Simulation summary

When Bi2Li3Tb (P-3m1) is measured, the volume is 22.48 Å³/atom (200 K, diffraction). At the DFT-HSE06 level, Bi2Li3Tb [P-3m1] shows a volume of 22.6 Å3/atom.
At the DFT-PBEsol level, CuIrS4Sn [Imma] (remark: doubtful) shows an orientationally averaged electronic relative permittivity εr,∞ of 11.81, a Tr(κL)/3 at 300 K of 8.670 W/m-K, a directionally averaged lattice thermal conductivity at 300 K without isotope scattering of 8.817 W/m-K and a mean long-wavelength refractive index of 3.437.
According to MACE-MPA-0 (machine-learned potential), GeSi2VW2 [Cmmm] has a heat of formation of 0.08 eV atom⁻¹.
Measurements on unstrained BeGeN2 (Pmc21) find a band gap of 4.9 eV (powder, diffuse reflectance). According to DFT-HSE06, chalcopyrite BeGeN2 (+2.4% (001) biaxial strain) has a calculated smallest direct gap of 4.226 eV.
At the PET-OMat-S (machine-learned potential) level, AuPt2Sn [P4/mmm] shows a heat of formation of -0.22 eV atom⁻¹.
According to r2SCAN+D3(BJ)-ATM, GaScZr [P4/nmm] has a mean density of states in a window of roughly ±0.2 eV centred on EF of 0.705 states/eV per atom.
At the rVV10 level, MoSe2TaTe2 [P3m1] (-0.8% (0001) biaxial strain) shows a calculated band gap of 0.00 eV.
According to AM05, SrIn5 [P6/mmm] has a mean density of states in a window of roughly ±0.2 eV centred on EF of 0.483 states/eV per atom.
According to DFT-PBEsol, GaAlSb2 [Pmn21] has a lowest zone-center optical phonon frequency (negative if imaginary) of 39.64 1/cm, a Tr(κL)/3 at 300 K of 26.05 W/m-K and a directionally averaged lattice thermal conductivity at 300 K without isotope scattering of 26.52 W/m-K.
According to rVV10, S3Sn2Te [P-3m1] has a largest normal-mode wavenumber at the simulation cell's Brillouin-zone center of 276.8 1/cm.
At the DFT-HSE06 level, CoRu5W2 [I4/mmm] shows an elastic tensor component C33 of 493.8 GPa, an elastic tensor component C44 of 255.1 GPa, a largest normal-mode wavenumber at the simulation cell's Brillouin-zone center of 280.4 1/cm, a Poisson's ratio (Hill) of 0.274, a speed of sound (longitudinal, polycrystalline) of 6.402 km s⁻¹ and a vt (polycrystal) of 3.573 km s⁻¹.
At the DFT-HSE06 level, HfSSc [P4/nmm] shows a heat of formation of -1.27 eV atom⁻¹.
At the r2SCAN+D3(BJ) level, CdMgMoO6Sr [F-43m] shows a volume of 11.8 Å3/atom.
At the PET-OMAD-S (machine-learned potential) level, B4Mo3Ti [Pmm2] (remark: without LO-TO splitting) shows a highest Γ-point phonon frequency of 689 1/cm.
According to TM, W2CuCS2 [P3m1] has a mean density of states in a window of roughly ±0.2 eV centred on EF of 0.446 states/eV per atom.
At the DFT-r2SCAN level, IrNiSi4 [P4/mmm] shows a heat of formation of -0.47 eV atom⁻¹.